DFT results

In3AlGa2P6 in P31m, +2% biaxial strain in the (0001) plane | PBEsol | wavenumber of the lowest-lying optical phonon at the Brillouin zone centre (negative if imaginary) 63.86 cm-1
fluorite-type CoSi2, +1.2% biaxial strain in the (001) plane | PW91 | electronic DOS in a window of about ±0.2 eV centered on the Fermi energy 0.355 states/eV per atom | Fermi-surface average of vF 7.247 10⁵ m/s | E(ε) − E(0) 2.046 meV/atom
alpha-Ca | PBEsol (remark: doubtful) | Fermi-surface average of vF 3.537 10⁵ m/s
CsCl-type NaCl | PET-OMat-S+D3(BJ) (machine-learned potential) | cell volume per atom 20 Å^3/atom; vs expt.: NaCl (Fm-3m): volume 22.19 Å³/atom (diffraction)
β-Si3N4, +2.4% uniaxial strain along [0001], other dimensions held | PBE | applied uniaxial stress (σ > 0 for tension) 11.75 GPa
W2SSe3 in Pmn21 | PBE0@PBE | calculated E_gap 1.9 eV
FeCoPt3Ni3 in P-4m2 | SevenNet-l3i5 (machine-learned potential) | bulk modulus 264 GPa
Ga2Al3P5 in I-4m2, at 4.5 GPa | PBE | cell volume per atom 20 Å^3/atom
Sc2Ge2S5 in P-3m1 | LDA | wavenumber of the lowest-lying optical phonon at the Brillouin zone centre (negative if imaginary) 35.41 cm-1
Ge2HfN4 in Cc, +1.5% biaxial strain in the (100) plane | PBEsol | longest center-to-vertex distance in the N coordination polyhedron 2.079 Å | lattice strain Δd/d0 of the (100) planes -0.883 %
Mg2CdO3 in Immm, +3% biaxial strain in the (001) plane, other dimensions held | PBE | calculated direct band gap 2.216 eV
LaFeNi4 in P-6m2, +0.75% biaxial strain in the (0001) plane | MACE-MPA-0 (machine-learned potential) | cell volume per atom 15 Å^3/atom
Zr2SiC3 in Cm | PBEsol | E_f 0.2 eV/atom
Ta3CN2 in P-3m1 | LAK | electronic DOS in a window of about ±0.4 eV centered on the Fermi energy 0.342 states/eV per atom
Sn2STe, freestanding sheet, +1% biaxial strain in its plane | PBE | conduction band minimum below the vacuum level 3.5 eV
AgGaTi2O6 in P4/mmm | MACE-MPA-0 (machine-learned potential) | E_f -2.0 eV/atom